Calculated properties

| compound | symmetry | system | measured | method | calculated minimum vertical band gap [eV] |
|---|---|---|---|---|---|
| magnesium telluride | P-3m1, no. 164 | - | MgTe (zincblende, F-43m): band gap = 3.4 eV (direct, low temperature) | DFT-LDA | 1.572 |
| h-boron nitride | - | starting from the P63/mmc structure | BN (hexagonal (layered), P63/mmc): smallest direct gap = 6.42 eV (film, 300 K, photocurrent excitation spectroscopy) | hybrid DFT (HSE06) | 5.955 |